Simulation summary

r2SCAN meta-GGA predicts that a sheet of AgP2BiS6 (remark: doubtful) has an ionization potential of 6.5 eV.
HSE06@PBE predicts that a two-dimensional crystal of α-germanium selenide (Pnma, no. 62) (N = 2 layers) has an ionization potential of 4.8 eV. Measurements on GeSe (orthorhombic (GeS-type, Pnma)) find an ionisation energy of 5.47 eV (photoemission).